Simulation summary

At the DFT (LDA) level, VCo3Al2 in P4/mmm, no. 123 (uniaxially strained by +2.4% along [001], zero transverse strain) shows a net magnetic moment of 0.15 μB/atom. At the HISS level, VAu in P4/nmm, no. 129 (lattice fixed to that of TiAu) shows a net magnetic moment of 1.36 μB/atom. At the MS-B86bl level, CoNiCu2 in I-4m2, no. 119 shows a net magnetic moment of 0.61 μB/atom. At the r2SCAN+rVV10 level, CsCl-type CoFe shows a net magnetic moment of 2.41 μB/atom. In experiments on it, the saturation moment per atom is 2.4 μB (nearly complete atomic order). According to DFT (r2SCAN), CoNi2In2 in P3m1, no. 156 has a net magnetic moment of 0.48 μB/atom. According to mBEEF, FeIr2Rh in I-4m2 (at 2 GPa) has a net magnetic moment of 0.86 μB/atom. At the hybrid DFT (HSE06) level, LaCoNiP2 in I-4m2, no. 119 ((001) biaxial strain, ε∥ = +2%, ε⊥ = 0) shows a net magnetic moment of 0.44 μB/atom. According to MS-B86bl, CrCu3As2 in P-4m2, no. 115 has a net magnetic moment of 0.36 μB/atom. According to v2-sregTM, Gd3RbTl2S6 in C2/m, no. 12 has a net magnetic moment of 1.75 μB/atom. At the rev-vdW-DF2+SOC level, RbMnSe2 in I-4m2, no. 119 shows a net magnetic moment of 1.00 μB/atom. At the DFT (PBEsol) level, CrPd4Au in Pmmm, no. 47 shows a net magnetic moment of 0.44 μB/atom. At the DFT (PBEsol) level, CuSnF6 in P-1 (-1.5% uniaxial strain along [010]) shows a net magnetic moment of 0.12 μB/atom. At the HSEsol level, CmNi2 in Fd-3m, no. 227 shows a net magnetic moment of 0.00 μB/atom. At the HISS level, MnAgZnIn in P4mm, no. 99 shows a net magnetic moment of 1.04 μB/atom. At the hybrid DFT (HSE06) level, Mg3Ru2Ag in P4/mmm, no. 123 shows a net magnetic moment of 0.32 μB/atom. At the DFT (r2SCAN) level, GdSiO in C2/m, no. 12 (+1% strain applied along the [11-20] axis) shows a net magnetic moment of 0.00 μB/atom. At the optB86b-vdW+SOC level, TiVCo2Sb2 in P-4m2, no. 115 shows a net magnetic moment of 0.17 μB/atom. According to r2SCAN+SOC, Ni7Ge in Fm-3m, no. 225 has a net magnetic moment of 0.46 μB/atom. At the r2SCAN+rVV10 level, La2CoNiO6 in R-3, no. 148 shows a net magnetic moment of 0.30 μB/atom. According to optB86b-vdW, Cu3Mn in R-3m, no. 166 (remark: not the ground state) has a net magnetic moment of 0.93 μB/atom. At the DFT (PBEsol) level, FeCuN in P4/nmm, no. 129 (pressurized to 12 GPa) shows a net magnetic moment of 0.52 μB/atom. According to DFT (PBEsol), Ta3Fe in P4/mmm, no. 123 has a net magnetic moment of 0.11 μB/atom. At the DFT (PBEsol) level, Cu4MnSe4 in I-42m, no. 121 (pressurized to 8 GPa) shows a net magnetic moment of 0.33 μB/atom. At the DFT (PBEsol) level, Heusler FeCo2Sn shows a net magnetic moment of 1.38 μB/atom. Experiment gives FeCo2Sn (Fm-3m) a saturation moment per atom of 1.295 μB (film, 5 K, magnetometry). At the WC level, FePdCu2 in P4mm, no. 99 (+1% strain applied along the [100] axis) shows a net magnetic moment of 0.78 μB/atom. At the AM05 level, Mn2PtNi9 in P-3m1 shows a net magnetic moment of 1.03 μB/atom. According to mTASK, VZr2TiN4 in Cmmm, no. 65 (lattice fixed to that of HfZr2TiN4) (remark: doubtful) has a net magnetic moment of 0.20 μB/atom. According to DFT (LDA), Fe2CoNi3 in P2/m, no. 10 has a net magnetic moment of 1.41 μB/atom. At the SOGGA level, AlB2-type chromium diboride (ε_biax = +2.25% in the (11-20) plane) shows a net magnetic moment of 0.22 μB/atom. At the DFT (r2SCAN) level, MoTlOCl4 in C2, no. 5 (ε_biax = -1.5% in the (100) plane) shows a net magnetic moment of 0.14 μB/atom. According to DFT (LDA), VPd2Pt in P4/mmm has a net magnetic moment of 0.29 μB/atom. According to DFT (LDA), manganese disulfide (MnS2) in R-3m, no. 166 has a net magnetic moment of 0.93 μB/atom.